Computed values

According to HSE06, Ta substituting for Nb (15-fold site) in Nb4Cu3 [Cmmm] (1 in 16) has a substitution energy of -0.07 eV.
At the SevenNet-l3i5 (machine-learned potential) level, Nb3 Si6 Ta5 [Amm2] shows an E_form of -0.37 eV/atom.
According to RS-DDH, neutral antisite aluminum on the indium sublattice in Al4 Ga1 In1 P6 [P3m1] (48 atoms per supercell) has a calculated largest energy gap near the Fermi level of 2.050 eV and a calculated energy gap between occupied and unoccupied states of 2.050 eV.
At the HSE06 level, sulfur on the iodine site in a sheet of Au2 Br1 I1 (1/9 substitution) (remark: doubtful) shows an E_vac − E_VBM of 5.49 eV.
At the r2SCAN level, aluminum on the molybdenum site in D019 MoCo₃ (1/6 substitution) shows a D(E) averaged from about 0.4 eV below to about 0.4 eV above EF of 0.766 states/eV per atom, a spin polarization ratio near the Fermi energy of -21.51 %, a cell spin magnetic moment of 9.075 μB and a highest spin moment of any atom of 0.788 μB.
According to r2SCAN+D3(BJ), a sheet of Ga4Se3S [C2/m] (1 layer) has an E_form of -0.67 eV/atom.
At the SevenNet-0 (machine-learned potential) level, Ni4 Rh1 [I4/m] shows an E_form of 0.03 eV/atom.
According to HSE06, a neutral Te vacancy (next to 2 Pb and 4 Sn) in PbSnSTe [P-1] (32-atom cell) has a calculated largest energy gap near the Fermi level of 0.889 eV and a calculated energy gap between occupied and unoccupied states of 0.000 eV.
According to r2SCAN, the neutral titanium vacancy in C1 Nb1 Ti1 [R3̄m] (24 atoms per supercell) has an average outward breathing displacement of the defect's nearest neighbours of 0.064 Å and a largest host-atom relaxation distance of 0.085 Å.
According to HSE06, Cu2 Ge1 Hg1 S2 Se2(110) [Fmm2] (d_slab = 8.4 Å) has a calculated energy band gap of 0.18 eV.
At the PBEsol level, the (10-10) surface of La2CrAl3 [P63/mmc] (14.8 Å film) shows a D(E) averaged from about 0.2 eV below to about 0.2 eV above EF of 0.768 states/eV per atom, a spin polarization ratio near the Fermi energy of -11.34 % and a highest spin moment of any atom of 3.012 μB.
According to LDA, Ba1 Ga2 Ir1(101̄0) [R3̄m] (d_slab = 12.3 Å) has a work function φ of 2.97 eV.
At the r2SCAN level, neutral interstitial lutetium in Lu2 O2 Se1 [P6₃/mmc] (30 atoms per supercell) shows a largest host-atom relaxation distance of 0.326 Å.
At the r2SCAN level, Al5 Hf1 Rh2(100) [I4/mmm] (d_slab = 10.1 Å) shows an average nearest-neighbor distance ⟨dNN⟩ of 2.553 Å, an extent of the slab's atomic coordinates along the surface normal of 8.228 Å and a minimum interatomic distance of 2.436 Å.
According to PBEsol, Pb substituting for Pt in L12 FePt3 [Pm-3m] (1 in 24) (remark: not the ground state) has a substitution energy of 1.34 eV.
According to r2SCAN, Mg1 O2 Zn1 [P2/m] has a lattice constant a of 5.186 Å, a length of lattice vector b of 2.999 Å and a c lattice constant of 9.935 Å.
At the SevenNet-0 (machine-learned potential) level, FeB4 [Pnnm] shows a bulk modulus of 200 GPa. When it is measured, the bulk modulus is 252 GPa (orthorhombic Pnnm, 300 K, single crystal X-ray diffraction in diamond anvil cell).
According to HISS, Mg1 S3 Sr2 [P3̄m1] has a calculated energy band gap of 3.89 eV.
According to PBEsol, Bi1 O4 P1 [Cmcm] has a V/N of 13.3 Å³/atom. Experiment gives Bi1 O4 P1 (P21/m) a volume of 13.44 Å³/atom (diffraction).
According to HISS+SOC, Ag1 La1 O1(100) [P4/nmm] (d_slab = 12.0 Å) has a calculated energy band gap of 0.00 eV.
According to PBEsol, the (11-20) surface of BaSrPd2P2 [P-3m1] (4.1 Å film) has an E_surf of 0.93 J/m².
According to HSE12, a slab cut parallel to the (112̄0) plane of Na1 S2 Ti1 (approx. thickness 10 Å, Ag instead of the outermost Na) (remark: doubtful: this k-mesh is coarse for a metal) has a work function φ of 4.42 eV.
According to HSE12s, Al5 Co1 Cu1 Pt1(110) [P4mm] (d_slab = 8.0 Å) (remark: doubtful) has a work function φ of 4.66 eV.
At the HSE06 level, Cu2 Hg1 S2 Si1 Te2 [Fmm2] shows a calculated energy band gap of 0.84 eV.
At the PBEsol level, neutral antisite tin on the silver sublattice (site 1 of 3) in Ag3 In4 Sn1 [P3m1] (vs. pure elements, 32 atoms/cell) (remark: doubtful) shows an energy of formation of -0.06 eV.
At the LDA level, Cu2 Nb1(100) [I4/mmm] (d_slab = 4.1 Å) shows a D(E) averaged from about 0.2 eV below to about 0.2 eV above EF of 0.943 states/eV per atom.
According to r2SCAN, the (100) surface of Pd2CuIn [I4/mmm] (4.1 Å film) (remark: doubtful) has a D(E) averaged from about 0.2 eV below to about 0.2 eV above EF of 0.355 states/eV per atom.
At the SevenNet-l3i5 (machine-learned potential) level, zinc on the cobalt site in Co2 La3 Sn7 [P2/m] (1/4 substitution) shows a substitution energy of 0.56 eV.
At the r2SCAN level, Co2 Ge1 Si3 [Pn3̄m] shows an E_form of -0.29 eV/atom.
At the PBEsol level, silver on the cobalt site in Ba2 Co1 O6 U1 [Fm3̄m] (1/4 substitution) (remark: doubtful) shows a D(E) averaged from about 0.4 eV below to about 0.4 eV above EF of 0.375 states/eV per atom and a spin polarization ratio near the Fermi energy of -62.30 %.
At the HSEsol level, aluminum on the arsenic site in As2 Ga1 Ni7 [I4/mmm] (1/10 substitution) shows a D(E) averaged from about 0.4 eV below to about 0.4 eV above EF of 0.272 states/eV per atom.
According to r2SCAN, Cd1 F1 H1 O1(010) [Pmn2₁] (d_slab = 11.0 Å) has an E_surf of 0.45 J/m².